First-principles data

## Cs3TeO3F3 [R3, No. 146], Cl(F), site fraction 1/9
HSE06 results
computed widest gap in the density of states around EF: 4.253 eV
computed energy separation between the highest filled and lowest empty states: 4.253 eV

## chalcopyrite magnesium silicon diphosphide, Ga(Si), site fraction 1/16
HSE06 results
computed widest gap in the density of states around EF: 1.856 eV
computed energy separation between the highest filled and lowest empty states: 0.000 eV
expt.: undoped MgSiP2 (chalcopyrite, I-42d): band gap = 2.34 eV (UV-vis-NIR transmittance)

## indium aluminum nitride InAlN2 [Cm, No. 8]
HSE12 results
computed widest gap in the density of states around EF: 2.866 eV
computed energy separation between the highest filled and lowest empty states: 2.866 eV
expt.: Al0.5In0.5N (alloy, wurtzite, P63mc): optical gap = 2.56 eV (film, sputtered on sapphire, degenerate n-type 10^20-10^21 cm-3, Burstein-Moss shifted)

## AISe [R-3m, No. 166]
HSE06 results
computed widest gap in the density of states around EF: 0.280 eV
computed energy separation between the highest filled and lowest empty states: 0.280 eV
expt.: AgInSe2 (chalcopyrite, I-42d): band gap = 1.2 eV (298 K)

## barium lanthanum tantalum oxide Ba2LaTaO6 [R-3, No. 148], Zr(Ba), site fraction 1/8
vdW-DF-cx results
computed widest gap in the density of states around EF: 2.954 eV
computed energy separation between the highest filled and lowest empty states: 0.727 eV

## thallium mercury indium chloride TlHgInCl6 [P312, No. 149], neutral H(i), 27-site supercell
DD-RSH-CAM results
remark: doubtful
computed widest gap in the density of states around EF: 2.369 eV

## mercury zinc telluride HgZn5Te6 [R3, No. 146]
HSE06 results
computed widest gap in the density of states around EF: 1.722 eV
computed energy separation between the highest filled and lowest empty states: 1.722 eV

## indium gallium aluminum nitride In4GaAlN6 [P3, No. 143]
DD-PBE0 results
computed widest gap in the density of states around EF: 1.448 eV
computed energy separation between the highest filled and lowest empty states: 1.448 eV

## Pb4S3Se [Fmm2, No. 42]
HSE06 results
computed widest gap in the density of states around EF: 0.758 eV
computed energy separation between the highest filled and lowest empty states: 0.758 eV

## SnGeSi3 [R-3m, No. 166], Bi(Sn), site fraction 1/6
HSE06 results
computed widest gap in the density of states around EF: 0.359 eV
computed energy separation between the highest filled and lowest empty states: 0.000 eV

## Mg2Cd4HgSe7 [R3m], P substituting for Se (site 3 of 7), 1 in 28
HSE06 results
remark: doubtful
computed widest gap in the density of states around EF: 1.065 eV
cell spin magnetic moment: 0.000 μ_B
maximum atom-resolved spin moment: 0.000 μ_B

## Cu2HgBr3I [P1, No. 1]
HSE06 results
computed widest gap in the density of states around EF: 1.748 eV
computed energy separation between the highest filled and lowest empty states: 1.748 eV